Computed values

[HSE06@PBE] orthorhombic germanium monosulfide in Pnma: calculated band gap = 1.61 eV [observed: band gap = 1.65 eV (orthorhombic, direct)]
[DFT-PBE] CuScP₂ in P4/nmm: calculated band gap = 0.00 eV
[DFT-PBEsol] Ru (ruthenium), (10-10)-cut slab, roughly 7 Å in thickness, outermost Ru sites occupied by Pt: calculated band gap = 0.00 eV
[DFT-PBEsol] IrPd in P4/mmm, (110) surface, 9.7 Å film: calculated band gap = 0.00 eV
[optB88-vdW] ZrSnN2Cl2 in C2/m, sheet, 2 layers: calculated band gap = 1.12 eV
[PBE0@PBE] WO₂ (tungsten dioxide) in P6₃/mmc, free-standing 2D crystal, 4 layers thick: calculated band gap = 2.51 eV
[DFT-HSE06] TiO2-II in Pbcn, (001) surface, 4.9 Å film: calculated band gap = 3.99 eV [observed: TiO2 (Pbcn): optical gap = 3.18 eV (nanostructure, roughly, taken as an indirect gap, at an unstated temperature, by EELS and diffuse reflectance, on a nanocrystalline powder)]
[DFT-PBE] Ni₂CoMgC in P4/mmm: calculated band gap = 0.00 eV
[DFT-PBE] Fe3Co2Ir2In in Pmmm: calculated band gap = 0.00 eV
[DFT-r2SCAN] AlInSb₂ in P-4m2: calculated band gap = 1.03 eV
[DFT (LDA)] NbHfO₄ in P2₁/c, (0 0 1) face, film 10.6 angstroms in thickness (remark: doubtful: the gap is so narrow that the bands may be crossed or inverted): calculated band gap = 0.05 eV
[DFT (LDA)] ZnSnO₃ (zinc metastannate) in C2/m, (0 0 1) face, film 17.4 angstroms in thickness: calculated band gap = 1.44 eV [observed: ZnSnO3 (phase not stated): band gap = 3.5 eV (1e+20 carriers per cm³)]
[DFT-PBE] zinc-blende AlP in F-43m: calculated band gap = 1.63 eV [observed: band gap = 2.45 eV (300 K)]
[DFT-PBEsol] ZnMgO₂ in P3m1: calculated band gap = 1.70 eV [observed: ZnMgO2 (alloy, P63mc): band gap = 4.5 eV (film)]
[DFT (LDA)] MoVN₂ in P-3m1, (10-10) face, film 4.8 angstroms in thickness: calculated band gap = 0.00 eV
[HSE06@PBE] ZnMgGe₂O₆ in C2/c: calculated band gap = 4.15 eV
[DFT (LDA)] β-magnesium chloride in P-3m1, free-standing 2D crystal, 1-layer: calculated band gap = 5.90 eV [observed: bulk MgCl2 (R-3m): band gap = 9.2 eV]
[HSE06@PBE] Ga₂AlIn₃Se₆ in Cm: calculated band gap = 1.55 eV
[AM05] β-TaNO, (0 0 1) face, film 7.7 angstroms in thickness: calculated band gap = 1.82 eV [observed: bulk TaNO (P21/c): band gap = 2.4 eV (powder, diffuse reflectance)]
[optB88-vdW] Pt3Hg in Pm-3m, (111) surface, 6.9 Å film: calculated band gap = 0.00 eV
[HSE06@PBE] 4H-silicon carbide in P6₃mc, (10-10) face, slab thickness 10.7 Å, H-passivated: calculated band gap = 3.57 eV [observed: bulk SiC (4H, P63mc): band gap = 3.2 eV (scanning tunnelling spectroscopy)]
[DFT (LDA)] MoSSe in P63mc, sheet, 4 layers (remark: doubtful: so small a gap may close between the k-points): calculated band gap = 0.02 eV [observed: MoSSe (P3m1): band gap = 1.96 eV (film, 1 layer, 13 K, scanning tunnelling spectroscopy)]
[HSE06@PBE] YIn2Ga9N12 in P1: calculated band gap = 2.27 eV
[DFT (LDA)] MoSeTe in Pnma, free-standing 2D crystal, 1-layer: calculated band gap = 1.24 eV
[DFT-PBEsol] In₆P₄SbAs in Pm: calculated band gap = 0.00 eV
[DFT-r2SCAN] MoPb2 in P6222, (0001) surface, 5.0 Å film: calculated band gap = 0.00 eV
[HSE06@PBE] Sn₂SSe in Amm2 (remark: doubtful: the k-points may have missed a band edge, or a crossing of bands): calculated band gap = 0.69 eV
[HSEsol] In₂Sc₂YN₅ in C2/m, (1 0 0) face, film 18.7 angstroms in thickness: calculated band gap = 0.25 eV
[r²SCAN+D3(BJ)] TaSnS4 in P2/m, sheet, 1 layer: calculated band gap = 0.00 eV
[PBE0@PBE] Bi3SbTe6 in Cm, sheet, 3 layers: calculated band gap = 1.31 eV
[DFT (LDA)] orthorhombic perovskite scandium aluminate, (0 0 1) face, film 5.0 angstroms in thickness: calculated band gap = 3.22 eV
[HSE06@PBE] SnHfO₄ in Cmmm: calculated band gap = 3.91 eV